We ran r2SCAN+rVV10 on trigonal Sb2Te3 (P-3m1) (temperature: 300) and found that its lattice thermal conductivity along c at 300 K by the Boltzmann equation in r2SCAN is 0.55 W/(m K). Measurements on Sb2Te3 (R-3m) find a thermal conductivity of 1.6 W/(m K) (single crystal, 2.1e+20 carriers per cm³, along c, 300 K, p-type).
When rhombohedral Ti3Sc4O12 (R3m) is calculated with r²SCAN, the electronic permittivity by r2SCAN is 4.72.
When rhombohedral HfZnO3 (R-3c) is calculated with HSE, the calculated band gap is 5.25 eV.
We ran r²SCAN on the (0001) surface of Y3C2Cl (P-3m1) and found that its surface energy is 0.57 J/m2.
When SrRhAl3Si3 (Pmm2) is calculated with r2SCAN, with independent particles, the film's extinction coefficient k at 365 nm is 2.93 and the film's refractive index n at 365 nm is 2.86.
We ran r2SCAN+rVV10 on HgTe2 (Pa-3) and found that its formation energy is -0.01 eV/atom.
We ran r2SCAN+rVV10 on monoclinic ScCsO2 (P21/c) and found that its formation energy is -2.91 eV/atom.
When Ag6Cd3As4Se9S3 (R3) is calculated with HSE, the calculated band gap is 1.61 eV.
We ran GGA-PBEsol on tetragonal ordered In0.5Ga0.5 (P4/mmm) and found that its shear modulus is 7 GPa and its Young's modulus is 20 GPa.
When rhombohedral ThVB2O6 (R-3) is calculated with r2SCAN+U, the formation energy is -3.04 eV/atom.
When tetragonal Ga2MgGeN4 (I-42m) (temperature: 300) is calculated with Boltzmann equation in r2SCAN, the mean lattice thermal conductivity in r2SCAN at 300 K is 89.3 W/(m K), the lattice thermal conductivity in its worst direction at 300 K by the Boltzmann equation in r2SCAN is 89.18 W/(m K), the ratio of the best direction's lattice thermal conductivity to the worst's at 300 K by the Boltzmann equation in r2SCAN is 1.00, the mean width of the phonons, as a share of their frequency, at 300 K by the Boltzmann equation in r2SCAN is 0.41 % and the share of the lattice thermal conductivity that is tunnelling between modes at 300 K by the Boltzmann equation in r2SCAN is 0.14 %.
When double perovskite MnNiBi2O6 (P21/c) is calculated with r2SCAN+U, the largest atomic moment is 2.73 μB, the magnetisation is 0.50 T and the lead of parallel spins over the best other order is 18 meV per magnetic atom. As measured, MnNiBi2O6 (monoclinic rock-salt ordered double perovskite, C2) has a saturation moment per atom of 0.41 μB (ceramic, 5 K, SQUID magnetometry).
When orthorhombic ULi3O3N (Imm2) is calculated with r²SCAN, the shear modulus is 64 GPa and the Young's modulus is 156 GPa.
We ran HSE06 with spin-orbit coupling where it matters, over all directions on willemite-II Si3N4 and found that its mean electron effective mass is 0.67 m_e. In experiments on Si3N4 (amorphous), the electron mass is 0.5 m_e (film, approximate value).
We ran GGA-PBEsol on the (221) surface plane of tetragonal Sn2InY (P4/mmm) and found that its surface energy is 0.72 J/m2.
We ran r2SCANh on orthorhombic RbHf6C2N4F21 (Fmm2) and found that its volume is 17.6 Å³/atom.
We ran r²SCAN on rhombohedral CuLuTe2 (R3m) and found that its formation energy is -0.98 eV/atom.
When cubic FeWTa2 (Fm-3m) is calculated with r²SCAN, the shear modulus is 94 GPa and the Young's modulus is 246 GPa.
We ran r²SCAN on trigonal Mg2MnC3N6 (P-3m1) and found that its largest atomic moment is 4.18 μB, its magnetisation is 0.00 T and its lead of parallel spins over the best other order is -26 meV per magnetic atom.
When rhombohedral RhSm2Ca5 (R-3m) is calculated with GGA-PBEsol, the volume is 36.6 Å³/atom.
When rutile ZnF2 (P42/mnm) (temperature: 900, bands: hse06, carriers: holes, doping: 19) is calculated with strained cells' levels (r2SCAN, without spin-orbit coupling), the holes' deformation potential is 4.4 eV.
When rhombohedral Tc7C (R-3) is calculated with r²SCAN, the net magnetic moment is 0.00 μB/atom.
When hexagonal WTi2Mg2N5 (P63/mmc) is calculated with r2SCAN, for the best-conducting or the mean polarisation, the photon energy at which transitions between bands give an ε2 of 1 for the best-conducting or the mean polarisation is 0.46 eV.
When cubic Mg4P6N12Te (I-43m) is calculated with r²SCAN, the density is 3.23 g/cm³, the energy above competing phases is -91 meV/atom and the cohesive energy is 4.74 eV/atom.
When tetragonal AgRb2SbTe4 (I-42m) is calculated with HSE, the volume is 37.6 Å³/atom.
When trigonal GeMoN2S (P3m1) is calculated with HSE, the formation energy is -0.44 eV/atom.
We ran r2SCAN, from the optical spectrum on η-Zn2Mg and found that its plasma energy of the free electrons is 5.34 eV.
We ran r²SCAN on rhombohedral Hf3Lu4CaN8 (R-3m) and found that its contrast of the reflectance between polarisations at 633 nm is 1 points, its mean ε2 of the transitions between bands from 800 to 2500 nm is 2.2, its mean absorption of a small sphere in water from 700 to 1350 nm is 33.9 μm² per μm³ and its mean absorption of a small sphere in water from 400 to 700 nm is 5.8 μm² per μm³.
We ran r2SCAN+rVV10 on the (312) surface plane of tetragonal Ga4GeN5 (I-4) and found that its surface energy is 1.14 J/m2.
We ran r²SCAN on the (010) surface of Be2AsN3 (Imm2) and found that its ionization energy is 6.34 eV.
We ran r²SCAN on NaLi2Ga (Fm-3m) and found that its formation energy is -0.10 eV/atom.
We ran r2SCAN+rVV10 on the (110) surface plane of cubic MgPo (F-43m) and found that its surface energy is 0.39 J/m2.